DFT results

[AM05] RbK2TaSe4 (space group I-42m): formation energy = -1.14 eV/atom
[optB88-vdW] Cs2K2BeBi2 (space group R-3m) (remark: doubtful: it includes the strain energy of another functional's geometry): formation energy = -0.36 eV/atom
[PBEsol] Cs2Ag2ZrS4 (space group C222): hole mass (harmonic mean over directions) = 0.883 m_e, shear modulus (Hill average) = 15.58 GPa, Young's modulus (Hill average) = 39.23 GPa, highest zone-centre vibration of the computed cell = 369.3 cm⁻¹, Poisson's ratio (Hill average) = 0.259, longitudinal speed of sound in a polycrystal = 3.215 km/s
[LDA] InGaTe2I2 (space group P1): calculated band gap = 0.72 eV
[WC] HfRuN (space group P4/nmm): formation energy = -1.29 eV/atom
[SevenNet-l3i5+D3(BJ) (machine-learned potential)] BiTeF (space group P3m1): elastic constant C44 = 15.70 GPa, Poisson's ratio (Hill average) = 0.335
[r²SCAN] Hf2MoIn (space group P4/mmm): lattice constant a = 3.450 Å, lattice constant c = 6.709 Å, density = 11.81 g/cm³, mean distance to the nearest neighbour = 2.914 Å
[MACE-MPA-0 (machine-learned potential)] Li2NaInCl6 (space group R3): shear modulus (Hill average) = 11.02 GPa, Young's modulus (Hill average) = 28.27 GPa, elastic constant C11 = 39.03 GPa, elastic constant C12 = 15.17 GPa, elastic constant C13 = 11.61 GPa, elastic constant C33 = 40.56 GPa
[SevenNet-0 (machine-learned potential)] BaSbO3 (space group R-3), ε_biax = -2.25% in the (11-20) plane: lowest optical phonon at the zone centre (negative if imaginary) = 53.77 cm⁻¹
[DD-RSH-CAM] AgBF4 (space group Cmcm), on the lattice of NaBF4: calculated band gap = 9.47 eV
[PBEsol] B3 beryllium telluride, uniaxial [001] strain of -0.5% (remark: without LO-TO splitting): highest zone-center phonon frequency = 473 cm-1; vs observed: BeTe (F-43m): highest zone-centre phonon = 461 cm⁻¹ (film, Raman scattering)
[N12] ZnSc2InN (space group P4/mmm): density of states within about 0.2 eV of the Fermi level = 0.371 states/eV per atom